Simulation summary

Compound  Symmetry  Functional  Remark  Result  experimental value
MnFe2  Cmcm  DFT-r2SCAN  -  Mn 3d contribution to N(E_F) in states per eV per Mn atom 0.37; Fe 3d contribution to N(E_F) in states per eV per Fe atom 0.56  -
AgIn₄Ga₂  Cc  DFT-r2SCAN  -  Ag 4d contribution to N(E_F) in states per eV per Ag atom 0.047; In 5s contribution to N(E_F) in states per eV per In atom 0.099; In 5p contribution to N(E_F) in states per eV per In atom 0.31; Ga 4s contribution to N(E_F) in states per eV per Ga atom 0.062; Ga 4p contribution to N(E_F) in states per eV per Ga atom 0.29  -
V4GaSiN2  P-6m2  DFT-r2SCAN  -  V 3d contribution to N(E_F) in states per eV per V atom 1.22; Ga 4s contribution to N(E_F) in states per eV per Ga atom 0.033; Ga 4p contribution to N(E_F) in states per eV per Ga atom 0.11; Si 3p contribution to N(E_F) in states per eV per Si atom 0.17; N 2p contribution to N(E_F) in states per eV per N atom 0.11  -
PtSi₂  C2/m  DFT-r2SCAN  -  elastic stiffness constant C44 25.4 GPa; elastic stiffness constant C55 106 GPa; elastic stiffness constant C66 49.6 GPa; elastic stiffness constant C15 -35.2 GPa; elastic stiffness constant C25 22.9 GPa; elastic stiffness constant C35 -19.5 GPa  -
β-V₃S  -  DFT-r2SCAN  -  average volume per atom 12.4 Å³/atom  V3S (I-42m): volume = 12.86 Å³/atom (diffraction)
RbNbOCl₄  C2  r2SCAN+rVV10  -  energy above hull (E_hull) 2 meV per atom; cohesive energy 4.36 eV/atom; D_calc 3.25 g/cm3  -
PdPt₂Sb₂  R-3m  DFT-HSE06  -  computed electronic band gap 0.00 eV  -
Ba₂CdBiAs  Cmc2₁  r2SCAN+rVV10  -  principal component of the electric field gradient at the cadmium site -5.16 ×10²¹ V/m²; Cd quadrupolar asymmetry parameter η_Q 0.39; principal component of the electric field gradient at the bismuth site -56.0 ×10²¹ V/m²; Bi quadrupolar asymmetry parameter η_Q 0.60; magnitude of the Bi quadrupole coupling constant 571 MHz; position of the highest-frequency peak in the bismuth NQR spectrum 92.3 MHz  -
ordered Ba₀.₂₅Sr₀.₇₅CoO₃  P1  r2SCAN+U  -  m_e* (DOS) 4.8 m₀; effective density of states for electrons at T = 300 K 2.6e+20 cm⁻³; energy distance to the next-lowest conduction band with the same spin orientation 0.02 eV; separation between E_c↑ and E_c↓ 0.08 eV; effective hole mass 4.6 m₀; density of states effective mass of holes 3.0 m₀  -
Tl₃Cu₂NiBr₉  P-3m1  r2SCAN+U+rVV10  -  d_NN(Ni–Br) 2.52 angstrom; d_NN(Cu–Br) 2.53 angstrom; d_NN(Tl–Br) 3.58 angstrom  -
MnCo  Pm-3m  DFT-r2SCAN  metallic, and in good metals electrons carry most of the heat  K/G 1.76; longitudinal wave velocity 6.61 km/s; transverse sound velocity 3.76 km/s; average sound velocity 4.18 km/s; Debye temperature θ_D 551 K; minimum lattice contribution to the thermal conductivity 1.5 W/mK  -
C8H9BCuF6N4  P4/nbm  r2SCAN+rVV10  -  Cu 3d PDOS per atom integrated over occupied states 9.2; occupied Cu 3d band centre relative to the VBM -2.38 eV; B 2p PDOS per atom integrated over occupied states 0.8; occupied B 2p band centre relative to the VBM -6.75 eV; C 2p PDOS per atom integrated over occupied states 2.4; occupied C 2p band centre relative to the VBM -5.81 eV  -